DFT results

[r2SCAN] 19H-SiC: cell volume per atom = 10.3 Å³ per atom [measured: volume = 10.34 Å³/atom (diffraction)]
[r2SCAN] Ti4Ni2As3 (space group Amm2): cell volume per atom = 14.4 Å³ per atom
[r2SCAN] K5Sc3F14 (space group P4/mnc): cell volume per atom = 16.4 Å³ per atom
[r2SCAN] Ti3PtN (space group R-3c): cell volume per atom = 13.6 Å³ per atom
[r2SCAN] ReAlGe (space group P4/nmm): cell volume per atom = 14.3 Å³ per atom
[r2SCAN+rVV10] P2TeS2 (space group C2/m): cell volume per atom = 23.2 Å³ per atom
[r2SCAN+rVV10] PbIn2O5 (space group Cmcm): cell volume per atom = 14.9 Å³ per atom
[r2SCAN] Fe8Co (space group I4/mmm): cell volume per atom = 11.6 Å³ per atom
[r2SCAN+rVV10] (C6H16O2N2)(HI2O6)(IO3) (space group P2_1): cell volume per atom = 9.6 Å³ per atom [measured: volume = 9.99 Å³/atom (293 K, diffraction)]
[r2SCAN] Ba2RhO4 (space group I4/mmm): cell volume per atom = 15.3 Å³ per atom
[r2SCAN] Ti3Zn2Al2 (space group I4/mmm): cell volume per atom = 15.6 Å³ per atom
[r2SCAN] LuB2C (space group Pbam): cell volume per atom = 10.1 Å³ per atom
[r2SCAN] Ca2ZnN (space group Cmcm): cell volume per atom = 20.4 Å³ per atom
[PBEsol] Ti4NbCo5 (space group P4/mmm): cell volume per atom = 12.9 Å³ per atom
[r2SCAN+U] Ba3CrO5 (space group I4/mcm): cell volume per atom = 17.3 Å³ per atom
[r2SCAN] L12 Ti3Al (space group Pm-3m): cell volume per atom = 16.6 Å³ per atom [measured: Ti3Al (P63/mmc): volume = 16.72 Å³/atom (300 K, diffraction)]